DFT results

r2SCANh gives wallisite (CuPbTlAs2S5) (spin polarization neglected) a calculated E_gap of 2.08 eV.
TASK predicts that KScS2 (potassium scandium sulfide) (R-3m) has a calculated E_gap of 2.77 eV.
rev-vdW-DF2 gives ZrTeS (P3m1) (remark: without spin-orbit coupling) a calculated E_gap of 0.00 eV.
r2SCAN+rVV10 predicts that MgLi2SiSe4 (I-42m) has a calculated E_gap of 2.87 eV.
HSE gives elpasolite ScNaK2F6 (Fm-3m) a calculated E_gap of 9.32 eV.
HSE gives Zn2Ga2O5 (Cmcm) a calculated E_gap of 2.84 eV.
HSE predicts that Nb3SBr6Cl (P3m1) has a calculated E_gap of 1.61 eV.
DD-RSH-CAM with spin-orbit coupling predicts that Cd2GeSe4 (I-4) has a calculated E_gap of 2.14 eV.
HSE gives ScAlCO (R-3m) a calculated E_gap of 1.18 eV.
HSE gives CaZn2F6 (C2/m) a calculated E_gap of 6.89 eV.
HSE gives nickel metavanadate (P-1) a calculated E_gap of 3.16 eV.
HSE06 with spin-orbit coupling predicts that melilite-type ZnSr2Ge2O7 has a calculated E_gap of 5.02 eV. Experimentally, it has a band gap of 4.31 eV (powder, 295 K, diffuse reflectance).
r2SCAN+rVV10 predicts that HgSb2 (mercury antimonide) (P-3m1) has a calculated E_gap of 0.00 eV.
DD-r2SCANH with spin-orbit coupling gives Ca2Sr2P2O (I4/mmm) a calculated E_gap of 2.25 eV.
r2SCAN+U gives Li2Mn3B3O9 (P1) a calculated E_gap of 0.98 eV.
r²SCAN gives Ti4TaOs (C2/m) a calculated E_gap of 0.00 eV.